First-principles data

crystal; space group; case; functional; remark; result; experiment
MoVSn₂S₈; C2/m; -; MACE-MPA-0 (machine-learned potential); without LO-TO splitting; highest optical phonon frequency at Γ 307 cm^-1; -
VN; Fm3̄m; -; r²SCAN; -; average volume per atom 8.6 Å^3/atom; volume 8.77 Å³/atom (diffraction)
SnBeS₂; P6̄m2; -; PW91; doubtful: it includes the strain energy of another functional's geometry; formation energy per atom -0.58 eV per atom; -
PbZn₄S₅; I4̄m2; -; GGA-PBEsol; -; calculated Eg (direct) 1.631 eV; -
IrRhAl₂; P4/mmm; -; LDA; -; lowest zone-centre optic mode frequency (negative when imaginary) 125.8 cm^-1; -
BaAl₂ZrO₆; P4/mmm; -; GGA-PBEsol; -; formation energy per atom -2.98 eV per atom; -
NbBiO5; Cc; -; SevenNet-l3i5 (machine-learned potential); without LO-TO splitting; highest optical phonon frequency at Γ 861 cm^-1; -
Sn₃SiO₈; Cmmm; uniaxial strain ε = +3% along [001]; HSE06@PBE; -; calculated electronic band gap 2.51 eV; -